CsCuICl2 in I4/mcm / r²SCAN+rVV10, for the best-conducting or the mean polarisation / ħω_p of the lowest plasmon (most conductive polarisation or polarisation average): 2.05 eV
BaTiN2 in P4/nmm / r²SCAN+rVV10 / min ω_opt(Γ): 82 cm⁻¹ / maximum zone-center phonon frequency with LO-TO splitting: 827 cm⁻¹ / mean infrared-active phonon frequency: 167 cm⁻¹
Rb2WN2F2 in Fmm2 / r²SCAN / density ρ: 5.74 g/cm3 / signed distance to the hull of all other phases (positive above): 248 meV per atom / cohesive energy: 4.56 eV atom⁻¹
spinel CdCo2O4 / r²SCAN+U / density ρ: 6.71 g/cm3 / signed distance to the hull of all other phases (positive above): 0 meV per atom
LuCuTe2 in P3m1 / HSE06 / computed lowest direct bandgap: 2.16 eV
TlLaSiS4 in P21 / r²SCAN / E_form: -1.43 eV atom⁻¹
rock-salt ScC in Fm-3m / anisotropic Eliashberg theory in PBEsol / anisotropic Eliashberg T_c: 8.0 K
CrOBr2 in C2/m / r²SCAN+rVV10 (remark: the magnetic order is undecided) / maximum local magnetic moment: 2.05 μ_B / magnetization: 0.00 T / ferromagnetic stabilization energy relative to the lowest competing magnetic order: -1 meV per magnetic atom
cubic LaH2 / PBEsol / electrical resistivity of a square nanowire 8 nm wide at 300 K: 31.9 micro-ohm cm
Ti2NbO2N3 in C2/m / r²SCAN, of the electrons alone, at long wavelengths / index of refraction (n): 3.006 / birefringence δ: 0.731
AgGeBr3 in R3c / r²SCAN+rVV10 / E_form: -0.48 eV atom⁻¹
Li2AuSb in F-43m / r²SCAN, from the optical spectrum / Drude plasma energy ħω_p: 1.58 eV
Na2PtH3 in P42/mmc / PBEsol / density ρ: 5.45 g/cm3 / DOS at the Fermi level: 0.10 per eV per atom
AgI in P63/mmc / r²SCAN+D4 / density ρ: 5.92 g/cm3 / signed distance to the hull of all other phases (positive above): 49 meV per atom; vs lab value: AgI (phase not stated): density = 5.67 g/cm³ (298 K)
ThGeSe in I4/mmm / rev-vdW-DF2 / computed VBM–CBM gap: 0.00 eV
LaRhSi3 in I4mm / linear response in PBEsol / electron-phonon coupling constant: 0.45; vs lab value: electron–phonon coupling constant = 0.5 (BaNiSn3 type, by McMillan's formula)
PaZrTc2 in Fm-3m / r²SCAN, at 300 K with vibrations / phonon-corrected volume V at 300 K from the r2SCAN meta-GGA: 19.00 Å³ per atom
BaPb2 in P-3m1 / HSE06 with spin-orbit coupling / HSE06 band gap including spin–orbit coupling: 0.00 eV / E_inv (HSE06, negative for inverted bands): -2.86 eV / topological gap (HSE06): 0.00 eV
LiMnSe2 in I41/amd / r²SCAN / E_form: -1.02 eV atom⁻¹
BaCS3 in R3m / r²SCAN+rVV10 / electron density-of-states effective mass: 0.75 m_0 / m*_e along the lightest axis: 0.61 m_0 / electron effective mass in the heaviest direction: 1.54 m_0 / splitting between the lowest and next conduction bands at the conduction band minimum: 1.93 eV / m*_DOS,h: 0.81 m_0 / lowest hole effective mass in any crystal direction: 0.54 m_0
γ-Si3N4 in Fd-3m / r²SCAN / signed distance to the hull of all other phases (positive above): 161 meV per atom
orthorhombic GeS in Pnma / an independent-particle absorption spectrum (r²SCAN+D4, shifted to HSE06's gap) / photon energy at which the absorption coefficient reaches 1 μm⁻¹: 2.42 eV / high-frequency dielectric constant ε_∞ in the independent-particle approximation: 10.00 / long-wavelength birefringence in the independent-particle approximation: 0.056 / zero-frequency IPA refractive index n(0): 3.16 / computed optical absorption edge minus bandgap: 0.71 eV; vs lab value: electronic permittivity = 14.8 (along c), refractive index = 3.267 (at 589 nm)
TlYSnCl6 in P3 / r²SCAN+rVV10 / E_form: -1.88 eV atom⁻¹
SrBrO2(ClO2) in Cm / r²SCAN / magnetization M: 0.00 μ_B/atom